Simulation summary

formula	symmetry	system	lab value	functional	atomic volume [Å^3/atom]
MgRh2Sn3 intermetallic	No. 160	-	-	r²SCAN	20.6
lithium lutetium iodide (Li3LuI6)	No. 5	-	-	r²SCAN+rVV10	32.3
lanthanum nickel silicide (LaNi2Si2)	No. 129	-	-	r²SCAN+rVV10	15.9
Au2In4GaAl	Amm2	-	-	r²SCAN	22.4
Te3I	R-3m	-	-	r²SCAN+rVV10	34.4
PrNiIn intermetallic	No. 12	spin polarisation off	-	r²SCAN	22.4
barium nickel silicide (BaNi2Si2)	No. 139	-	BaNi2Si2 (Cmcm): volume = 19.70 Å³/atom (diffraction)	GGA-PBE	19.6
HfNb4Sb3Te	No. 8	-	-	r²SCAN	22.2
HfCu2 intermetallic	No. 139	-	-	r²SCAN	14.8
C15 NaPt2	-	-	volume = 17.45 Å³/atom (diffraction)	r²SCAN	17.6
silver zirconium chloride (Ag2ZrCl6)	No. 162	-	-	r²SCAN+rVV10	25.1
CsCl-type thallium iodide	No. 221	-	volume = 36.99 Å³/atom (diffraction)	r²SCAN+rVV10	36.7